Bi2InSbSe6, sheet / HSE06@PBE / theoretical energy gap 1.27 eV
Al3P2As [Imm2], -1% uniaxial strain along [001] / GW (G0W0@PBE) / theoretical direct gap Eg,dir 2.316 eV
InGa2N2Sb [Imm2, #44] / DFT-PBEsol / longest Ga bond length in the first coordination shell 1.925 Å
Nb2O5 [Pmm2, #25], ε_biax = -0.8% in the (010) plane / DFT-PBEsol / a 3.777 Å / b-axis lattice constant 7.352 Å / unit cell dimension c 6.135 Å / volumetric mass density 5.182 g/cm^3 / mean nearest-neighbour distance 1.911 Å / smallest first-neighbour distance of oxygen 1.878 Å; vs experiment: unstrained Nb2O5 (phase not stated): density 4.47 g/cm³ (given as specific gravity)
Pt2Ir2SiGe3 [Pm], on the lattice of Pt2Ni2SiGe3 / DFT (LDA) / density of states within about 0.2 eV of the Fermi energy 0.154 states/eV per atom
TaVO5 [P21/m, #11], (001) plane strained biaxially by +2.4%, remaining dimensions unchanged / DFT-PBE / directionally averaged hole effective mass (harmonic mean) 2.353 m_e / ΔE vs. the undeformed cell 11.75 meV atom⁻¹ / mean in-plane normal stress in the tension-positive convention 5.525 GPa
Ga3As2Sb [P3m1], +2% biaxial strain in the (0001) plane, other dimensions held / DFT-PBE / mean nearest-neighbour distance 2.541 Å / smallest first-neighbour distance of antimony 2.650 Å / longest Sb bond length in the first coordination shell 2.710 Å
LiFeTaO4 [P4122, #91] / PBE+U / maximum spin magnetic moment on a single atom 3.720 μB
Rb2TeCl3Br3 [R3m] / DFT-PBE (remark: without LO-TO splitting) / highest phonon wavenumber at q = 0 (without LO–TO splitting) 256 1/cm
NaAuTe [P63/mmc, #194], +1% uniaxial deformation along [0001], cell otherwise fixed / DFT-PBE (remark: without LO-TO splitting) / highest phonon wavenumber at q = 0 (without LO–TO splitting) 122 1/cm
chalcopyrite AgAlS2 [I-42d, #122] / CHGNet 0.3.0 (machine-learned potential) / average volume per atom 21.7 Å3/atom; vs experiment: volume 20.80 Å³/atom (diffraction)
In4Te3 [R-3m] / DFT (LDA) / average volume per atom 28.5 Å3/atom; vs experiment: In4Te3 (Pnnm): volume 31.62 Å³/atom (diffraction)
BeZnS2 [R-3m, #166] / SevenNet-0 (machine-learned potential) / compression modulus 82 GPa
LiAu2H6 [P321] / DFT-r2SCAN / density of states within about 0.2 eV of the Fermi energy 0.106 states/eV per atom
6H-SiC [P63mc] / AM05 / average volume per atom 10.3 Å3/atom; vs experiment: volume 10.36 Å³/atom (6-layer polytype, diffraction)
Sc2Ge2Te5 [P-3m1, #164], ε_biax = +1% in the (11-20) plane / rev-vdW-DF2 / ΔE vs. the undeformed cell 1.162 meV atom⁻¹ / mean in-plane normal stress in the tension-positive convention 0.683 GPa
NaMgAs [P4/nmm, #129], -1.5% axial strain in the [001] direction / WC / theoretical direct gap Eg,dir 0.963 eV
Ti3Nb [Amm2, #38] / DFT-PBE / density of states within about 0.2 eV of the Fermi energy 1.573 states/eV per atom / mean carrier speed at the Fermi energy 2.656 10⁵ m/s / energy relative to the Pm-3m phase -34.26 meV atom⁻¹
SnSi2C3 [P3m1, #156] / DFT-PBEsol / directionally averaged hole effective mass (harmonic mean) 0.482 m_e
beta-quartz SiO2, ε_biax = +1.5% in the (10-10) plane / DFT-PBEsol / unit cell dimension c 5.650 Å / volumetric mass density 2.367 g/cm^3 / mean nearest-neighbour distance 1.622 Å / smallest first-neighbour distance of oxygen 1.621 Å / longest O bond length in the first coordination shell 1.627 Å / strain perpendicular to the (10-10) plane -1.566 %; vs experiment: unstrained SiO2 (β-quartz, P6222): a = 4.999, c = 5.459 Å, density 2.533 g/cm³
GeBi2Te4, sheet / DFT-r2SCAN (remark: doubtful) / ionisation energy 5.35 eV
In2Ga3Al3N8 [Pm, #6], Pm ordering, 43% unlike pairs / DFT-r2SCAN / energy difference ΔE with respect to the Pm arrangement having 60% dissimilar-atom pairs 4.012 meV atom⁻¹
PdAg4Cd2In [R-3m] / DFT-PBE / average volume per atom 18.9 Å3/atom
In2Al3As5 [R3m], +3% biaxial strain in the (0001) plane / DFT (LDA) / a 4.218 Å / unit cell dimension c 49.40 Å / volumetric mass density 4.485 g/cm^3 / mean nearest-neighbour distance 2.498 Å / smallest first-neighbour distance of aluminum 2.432 Å / longest Al bond length in the first coordination shell 2.538 Å